With r²SCAN, we obtain for černýite (copper cadmium tin sulfide) a volume of 21 Å³ per atom.
With r²SCAN, we obtain for orthorhombic Sr2Ag5Sn3 in Ibam a volume of 25 Å³ per atom.
With r²SCAN, we obtain for Nd4Rh7Bi6 in Im-3m a volume of 22 Å³ per atom.
Calculations on CaInI3 in Cmcm with r²SCAN+rVV10 yield a volume of 39 Å³ per atom.
As measured, SrPt3Al2 (P6/mmm) has a volume of 18.02 Å³/atom (293 K, diffraction). With r²SCAN, we obtain for hexagonal SrPt3Al2 in P6/mmm a volume of 18 Å³ per atom.
Calculations on orthorhombic Nd3Zn4Si4 in Immm with r²SCAN yield a volume of 19 Å³ per atom.
Calculations on hexagonal LaSi2 (lanthanum disilicide) in P6/mmm with r²SCAN yield a volume of 22 Å³ per atom.
Calculations on LiZn12 in I4/mmm with r²SCAN yield a volume of 15 Å³ per atom.
Calculations on tetragonal Li2CaTiO4 in I-42m with r²SCAN+rVV10 yield a volume of 11 Å³ per atom.
With r²SCAN, we obtain for tetragonal Nb4CoSi in P4/mcc a volume of 16 Å³ per atom.
With r²SCAN, we obtain for tetragonal LuBi15V16O64 in I-4m2 (spin-unpolarized) a volume of 14 Å³ per atom.
With r²SCANh, we obtain for PbMg17Zn18Se18S18 in P3m1 a volume of 23 Å³ per atom.
As measured, CaFe2P2 (I4/mmm) has a volume of 14.84 Å³/atom (diffraction). Calculations on tetragonal CaFe2P2 in I4/mmm with r²SCAN+rVV10 yield a volume of 16 Å³ per atom.
Experiment gives CoO (Fm-3m) a volume of 9.65 Å³/atom (diffraction). With r²SCAN, we obtain for zinc-blende cobalt(II) oxide a volume of 11 Å³ per atom.
With DFT-LDA, we obtain for orthorhombic HfTi3N4 in Cmmm a volume of 10 Å³ per atom.
With r²SCAN+rVV10, we obtain for trigonal La4S2I3 in P-3m1 a volume of 32 Å³ per atom.